Simulation summary

| compound | space group | case | functional | remark | result | expt. |
|---|---|---|---|---|---|---|
| HfC (hafnium carbide) | Fm3̄m, cubic | copper diffusion by exchange with a vacancy, Hf-site substitutional–vacancy pair, vacancy also on the Hf site | RPBE on r2SCAN geometries | the same calculation in r2SCAN missed its lab check; a lower path may be missing | extrinsic diffusion activation energy (fixed vacancy concentration) 2.00 eV | - |
| the reaction SiH3Cl* → SiH3* + Cl* on Si-terminated NbSi2(10-12) | - | - | optB88-vdW//rev-vdW-DF2 | not checked against measurements | reaction energy with each species adsorbed separately -0.69 eV | - |
| GaAs (gallium arsenide) | - | nitrogen at an interstitial site | DD-RSH-CAM | a lower state may be missing; this method missed its lab check on levels | ZPL position for electron capture by a center of charge 0 0.70 eV; relaxation energy E_rel (electron capture, initial charge 0) 0.47 eV; mean phonon energy ħω for electron capture at q = 0 32 meV; Huang–Rhys factor S (lower bound, electron capture, q = 0) 14.6; classical energy barrier to non-radiative electron capture by the defect in charge state 0 0.03 eV | - |
| PtSbS | P2₁3, cubic | - | DFT-r2SCAN | - | unit-cell edge length a 6.245 angstrom | a = 6.174 Å (ullmannite-type cubic, 300 K, powder X-ray diffraction) |